Calculated properties

Within r2SCAN, Sr2Si (P21/c) is found to have a formation energy of -0.41 eV per atom. Experimentally, Sr2Si (Pnma) has a formation enthalpy of -119.1 kJ/mol, or -0.4115 eV/atom (powder, 298 K, Knudsen effusion mass spectrometry and weight loss). Within r2SCAN+U fit to orders, MgScV2O6 (P1) is found to have a spin-wave stiffness by the fit to orders of 93 meV Å². Within r2SCAN, Y3Cu3O8 (Cm) is found to have a density of 5.20 g/cm³, an energy above competing phases of 84 meV/atom, a cohesive energy of 5.70 eV/atom and a states at Fermi level of 0.10 per eV per atom. Within PBE, Ti3La3Ba2O12 (No. 123) is found to have a volume of 14.5 Å³ per atom. Within r2SCAN, AuSr2H3 (No. 164) is found to have a calculated band gap of 0.30 eV. Within r2SCAN+rVV10, TcTa (No. 221) is found to have a formation energy of -0.58 eV per atom. κ-Co3AlC (Pm-3m) (no spin) was studied in r2SCAN, where its volume equals 10.0 Å³ per atom. CdSiF6 (No. 148) was studied in r2SCAN+rVV10, where its formation energy equals -3.05 eV per atom. manganite (manganese(III) oxide hydroxide) was studied in r2SCAN+U+rVV10, where its density equals 4.34 g/cm³ and its energy above competing phases equals -30 meV/atom. Experimentally, it has a density of 4.33 g/cm³ (manganite, given as specific gravity). Li10Tl5Bi3Sb2 (R-3m) was studied in PBE, where its volume equals 22.6 Å³ per atom. BiTmPo3 (No. 160) was studied in optB86b-vdW (remark: 4f levels left out), where its calculated least direct gap equals 0.49 eV. Cs5SbS4 (Cm) was studied in r2SCAN+rVV10, where its density equals 3.08 g/cm³ and its cohesive energy equals 2.97 eV/atom. YSrNaI6 (No. 163) was studied in PBE, where its net magnetic moment equals 0.00 μB per atom. Within r2SCAN+U, Fe2La2SrO7 (No. 136) is found to have a volume of 13.2 Å³ per atom. Within PBE, BiPt2O4 (I41/a) is found to have a formation energy of -0.75 eV per atom. Fe2MoO4 (P4122) was studied in HSE06, where its formation energy equals -1.68 eV per atom. CuLuSrTe3 (No. 63) was studied in HSE06, where its calculated least direct gap equals 1.58 eV, its density equals 6.69 g/cm³ and its energy above competing phases equals -15 meV/atom. Bi2ScU (No. 166) was studied in PBE, where its net magnetic moment equals 0.00 μB per atom. PI4Cl3 (No. 2) was studied in r2SCAN+D4, where its net magnetic moment equals 0.00 μB per atom. MgBa3Te4 (No. 217) was studied in PBE, where its calculated band gap equals 1.55 eV. Within r2SCAN+rVV10, SnHgLi2 (No. 216) is found to have a density of 7.28 g/cm³, an energy above competing phases of 4 meV/atom, a cohesive energy of 2.22 eV/atom and a states at Fermi level of 0.07 per eV per atom. hexagonal germanium(IV) oxide was studied in HSE06, where its net magnetic moment equals 0.00 μB per atom. Within PBE+D3, CNSeCl (No. 62) is found to have a net magnetic moment of 0.00 μB per atom. Within r2SCANh, LiNaS (No. 216) is found to have a formation energy of -1.34 eV per atom. Within r2SCAN, Mn2Fe2Se5 (P1) is found to have a formation energy of -0.57 eV per atom. Within r2SCAN, Mg2ZnP2 (P3m1) (remark: with a line 100% as strong at 228 cm⁻¹) is found to have a strongest infrared line of 235 cm⁻¹. Hg4AgO4F (No. 15) was studied in HSE06, where its calculated band gap equals 2.00 eV. Within r2SCAN+rVV10, ordered Mg0.25Hg0.75Se (No. 121) is found to have a net magnetic moment of 0.00 μB per atom. Within r2SCAN, ScFe6Ga6 (Immm) is found to have a volume of 14.0 Å³ per atom. Measurements on ScFe6Ga6 (Immm) find a volume of 13.99 Å³/atom (diffraction). NiPtC4N4 (No. 65) was studied in r2SCAN, where its formation energy equals 0.23 eV per atom. Within r2SCAN, OsRhLi4O6 (No. 12) is found to have a formation energy of -1.65 eV per atom. BaSrPb (F-43m) was studied in HSE06, where its calculated least direct gap equals 0.67 eV.